{"compound": "hexagonal intermetallic NaSnBi", "space_group": "P63mc", "method": "PBEsol+SOC", "near-Fermi-level density of states (DOS, window half-width ≈ 0.2 eV) [states/eV per atom]": 0.193}
{"compound": "Hf3TiTe8", "space_group": "C2/m", "method": "LDA", "near-Fermi-level density of states (DOS, window half-width ≈ 0.4 eV) [states/eV per atom]": 0.379}
{"compound": "tetragonal intermetallic Co2PdFe4", "space_group": "I4mm", "system": "(110) biaxial strain, ε = +1.6%", "method": "EAM (force field)", "atomic volume [Å³/atom]": 12}
{"compound": "cubic calcium hydride (CaH2)", "space_group": "Fm-3m", "system": "(001) biaxial strain, ε = -1%", "method": "PET-MAD-S 1.6 (machine-learned potential)", "atomic volume [Å³/atom]": 13, "expt.": "unstrained CaH2 (Pnma): volume 12.23 Å³/atom (293 K, diffraction)"}